AuI (Cmme)
functional: r2SCAN
volume: 34.9 Å³/atom
experiment: AuI (P42/ncm): volume 32.48 Å³/atom (diffraction)

Cl1 H3 O1 (#160)
functional: r2SCAN+rVV10
magnetic moment: 0.00 μB/atom